DFT results

compound & space group & system & theory & remark & average volume per atom [Å3/atom] & lab value \\
\hline
trigonal MoO$_6$RbSe & No. 149 & +3% uniaxial strain along [11-20] & r2SCAN & - & 15.9 & - \\
orthorhombic Al$_2$AsO$_8$Ta & No. 65 & - & PBEsol & - & 9.7 & - \\
tetragonal Hg$_4$S$_2$SeTe & No. 121 & - & Stillinger-Weber (force field) & - & 27.8 & - \\
SnCdSe2 & Pmmn & - & r2SCAN+rVV10 & - & 28.5 & - \\
rhombohedral calcium silver antimonide (CaAg$_4$Sb$_2$) & No. 166 & - & HSE06 & - & 22.6 & - \\
trigonal calcium aluminum selenide (Ca$_2$Al$_2$Se$_5$) & No. 164 & +0.5% biaxial strain in the (0001) plane & MACE-MPA-0+D3(BJ) (machine-learned potential) & - & 25.9 & - \\
orthorhombic niobium tungsten boride (NbWB$_2$) & No. 38 & - & vdW-DF3-opt1 & - & 10.8 & - \\
tetragonal As$_2$GeSnTe$_4$Ti$_4$ & No. 121 & at 4.5 GPa & BEEF-vdW & - & 19.9 & - \\
In6N3PAs2 & P31m & at 8 GPa & PBEsol & - & 19.2 & - \\
Cd3ZnTe3S & Pmm2 & - & Stillinger-Weber (force field) & - & 30.0 & - \\
RbTlHgS2 & P2/c & - & PBEsol & - & 32.7 & - \\
trigonal OS$_2$Sr$_3$ & No. 164 & - & r2SCAN & - & 23.8 & - \\
rhombohedral cadmium zinc selenide (CdZnSe$_2$) & No. 160 & - & PBEsol & - & 25.2 & - \\
cubic CGeY$_3$ & No. 221 & - & PBEsol & - & 21.6 & - \\
monoclinic Al$_4$As$_4$GaInP$_2$ & No. 8 & +3% biaxial strain in the (100) plane & PET-MAD-S 1.6+D3(BJ) (machine-learned potential) & - & 23.6 & - \\
tetragonal Sc-Cu-Zn compound Sc$_3$Cu$_2$Zn & No. 123 & +1% uniaxial strain along [110] & r2SCAN & - & 17.5 & - \\
trigonal Ga$_3$InP$_3$Sb & No. 156 & +1.6% biaxial strain in the (11-20) plane & LDA & - & 23.5 & - \\
tetragonal copper aluminum bromide (CuAlBr$_4$) & No. 82 & - & PET-OMAD-S+D3(BJ) (machine-learned potential) & - & 25.7 & CuAlBr4 (P-42c): volume 29.04 Å³/atom (293 K, diffraction) \\
monoclinic SeTe$_7$W$_4$ & No. 8 & -1.6% uniaxial strain along [001] & rVV10 & - & 25.8 & - \\
CaLaMg4 & Immm & - & PET-OMat-S (machine-learned potential) & - & 29.1 & - \\
MgMnGe & P4/nmm & - & rev-vdW-DF2 & - & 16.1 & volume 17.14 Å³/atom (diffraction) \\
rhombohedral scandium nitride (Sc$_5$N$_4$) & No. 166 & - & HSE06+D3(BJ) & - & 12.4 & - \\
Cd4Bi2O & I4/mmm & - & vdW-DF3-opt1 & - & 23.5 & - \\
1T-PtS2 & P-3m1 & - & rev-vdW-DF2 & - & 18.1 & volume 18.26 Å³/atom (diffraction) \\
orthorhombic CHf$_3$N$_3$Zr & No. 25 & - & PBEsol & - & 11.7 & - \\
orthorhombic CaFH$_3$K$_2$ & No. 71 & +1% biaxial strain in the (001) plane & PBEsol+D4 & - & 19.0 & - \\
ScWO4 & Cmmm & - & r2SCAN & - & 11.7 & - \\
orthorhombic Au$_2$CdGeSe$_2$Te$_2$ & No. 42 & - & MACE-MPA-0 (machine-learned potential) & - & 29.9 & - \\
orthorhombic Cr-Fe-Al compound Cr$_2$FeAl & No. 47 & -1.2% biaxial strain in the (001) plane & SCAN+rVV10 & doubtful & 12.2 & - \\
orthorhombic Cd$_3$HgS$_3$Te & No. 25 & - & LDA & - & 26.3 & - \\
tetragonal silver zinc aluminum selenide (AgZn$_2$AlSe$_4$) & No. 121 & - & LDA & - & 22.4 & - \\
monoclinic zinc molybdenum oxide (ZnMoO$_4$) & No. 14 & - & PET-OMat-S (machine-learned potential) & - & 26.9 & ZnMoO4 (P-1): volume 14.27 Å³/atom (diffraction) \\